Computed values

formula & symmetry & system & theory & remark & result & measured \\
\hline
Zr4CoAu & I422 & - & EAM (force field) & - & volume 21 Å³ per atom & - \\
Zr$_{4}$Nb$_{2}$CN$_{5}$ & P$\bar{3}$m1 & - & MACE-MPA-0 (machine-learned potential) & without LO-TO splitting & highest zone-center phonon frequency 652 cm⁻¹ & - \\
BaSrTi$_{2}$O$_{6}$ & Cm & +3% equibiaxial strain in (001) & r2SCAN meta-GGA & - & energy relative to the unstrained cell 9.631 meV/atom; mean in-plane stress, positive in tension 4.129 GPa & - \\
Pb4SSeTe2 & C2 & - & DFT (PBE) & - & mean electron effective mass 0.18 electron masses & - \\
InSn$_{2}$N & P6$_{3}$/mmc & - & DFT (PBE) & - & formation energy 0.3 eV per atom & - \\
BaIn2Al2 & Imm2 & - & PET-OMat-S (machine-learned potential) & - & volume 27 Å³ per atom & - \\
KO$_{3}$Br & R3m & - & DFT (PBEsol) & - & mean electron effective mass 0.85 electron masses & - \\
Al$_{2}$GaNP$_{2}$ & P3m1 & - & DFT (PBE) & - & volume 18 Å³ per atom & - \\
wurtzite ZnSe & P6$_{3}$mc & - & RPBE & - & volume 24 Å³ per atom & volume 22.39 Å³/atom (diffraction) \\
Al$_{4}$PSb$_{2}$As & Pmm2 & - & PET-MAD-S 1.6 (machine-learned potential) & without LO-TO splitting & highest zone-center phonon frequency 382 cm⁻¹ & - \\
Ti$_{3}$Co$_{3}$Ge$_{2}$Si & P$\bar{6}$ & external pressure of 8 GPa & DFT (PBEsol) & - & density of states within about 0.2 eV of the Fermi level 0.732 states/eV per atom & - \\
BaSr$_{3}$ & Fm$\bar{3}$m & - & DFT (PBEsol) & - & density of states within about 0.2 eV of the Fermi level 1.367 states/eV per atom; mean Fermi velocity 2.319 10⁵ m/s; shear modulus (Hill average) 6.22 GPa; Young's modulus (Hill average) 15.85 GPa; elastic constant C11 14.26 GPa; elastic constant C12 10.38 GPa & - \\
InGaAlP$_{3}$ & Imm2 & +2% biaxial strain parallel to (001), zero out-of-plane strain & DFT (PBE) & - & mean distance to the nearest neighbour 2.455 Å; shortest distance from Al to its first shell of neighbours 2.424 Å; longest distance from Al to its first shell of neighbours 2.433 Å & - \\
SrZrO$_{3}$ & Amm2 & external pressure of 1.5 GPa & DFT (PBE) & - & volume 14 Å³ per atom & SrZrO3 (Pnma) at ambient pressure: volume 13.79 Å³/atom (diffraction) \\
Li2NiTiS4 & P2/m & -2% uniaxial strain along [001] & DFT (PBEsol) & - & density of states within about 0.2 eV of the Fermi level 0.590 states/eV per atom; spin polarisation near the Fermi level 2.01 %; largest spin moment on one atom 0.466 μB; energy relative to the unstrained cell 1.313 meV/atom; uniaxial stress, positive in tension -0.483 GPa & - \\
Sr$_{2}$IrCoO$_{6}$ & P$\bar{1}$ & - & PBE+U & - & lattice constant a 5.647 Å; lattice constant b 5.675 Å; lattice constant c 7.916 Å & - \\
HfZrTi$_{2}$N$_{4}$ & Pmmm & +1.2% equibiaxial strain in (100) & DFT (PBEsol) & - & longest distance from Hf to its first shell of neighbours 2.218 Å; strain normal to the (100) plane -0.716 % & - \\
SrPbTi2O6 & I4mm & - & WC & doubtful: it includes the strain energy of another functional's geometry & formation energy -2.8 eV per atom & - \\
ZnIn2Se4 & I-4 & - & PBEsol+D3(BJ)+SOC & - & theoretical smallest direct gap 0.789 eV & smallest direct gap 1.82 eV (thiogallate, 300 K, optical) \\
10H-ZnS & - & - & MACE-MPA-0 (machine-learned potential) & - & formation energy -0.8 eV per atom & ZnS (cubic (α), F-43m): formation enthalpy -209 kJ/mol \\
Ta$_{2}$MoCo$_{9}$ & R3m & -0.8% equibiaxial strain in (0001) & DFT (PBEsol) & - & strain normal to the (0001) plane 0.497 % & - \\
Mo$_{6}$CoAg & Pm$\bar{3}$ & +1.6% biaxial strain parallel to (001), zero out-of-plane strain & DFT (PBEsol) & - & mean distance to the nearest neighbour 2.482 Å; shortest distance from Co to its first shell of neighbours 2.735 Å; longest distance from Co to its first shell of neighbours 2.767 Å & - \\
Ga$_{8}$TeSe$_{7}$ & P3m1 & ε_[11$\bar{2}$0] = +0.5%, uniaxial & PET-OMat-S+D3(BJ) (machine-learned potential) & - & energy relative to the unstrained cell 0.140 meV/atom; uniaxial stress, positive in tension 0.377 GPa & - \\
K$_{3}$Sb$_{2}$Cl$_{9}$ & P321 & -3% equibiaxial strain in (0001) & HSE06@PBE & - & theoretical band gap 3.0 eV & - \\
Cs$_{3}$Na$_{2}$Br$_{5}$ & I4/mmm & - & DFT (PBEsol) & - & mean electron effective mass 0.39 electron masses & - \\
AgCuVF6 & P42nm & - & PBE+U & - & lattice constant a 4.975 Å; lattice constant c 9.970 Å & - \\
zinc-blende SiGe & - & ε_[111] = +2%, uniaxial & r2SCAN meta-GGA & - & volume 22 Å³ per atom & - \\
In$_{2}$GaAlO$_{6}$ & R3 & +4.5% equibiaxial strain in (10$\bar{1}$0) & HSE03 & - & theoretical smallest direct gap 3.086 eV & - \\
Mg$_{3}$Zn$_{4}$S$_{3}$Se$_{4}$ & Imm2 & - & DFT (PBEsol) & - & mean electron effective mass 0.16 electron masses & - \\
h-BN & P63/mmc & - & SCAN & - & theoretical band gap 4.0 eV & band gap 6.0 eV (hexagonal, direct) \\
WCrN$_{2}$ & P3m1 & - & DFT (PBEsol) & - & density of states within about 0.2 eV of the Fermi level 0.473 states/eV per atom; spin polarisation near the Fermi level 40.99 % & - \\
InGa$_{5}$As$_{6}$ & P3m1 & - & GFN1-xTB (tight binding) & - & lowest optical phonon at the zone centre (negative if imaginary) 23.41 cm⁻¹ & - \\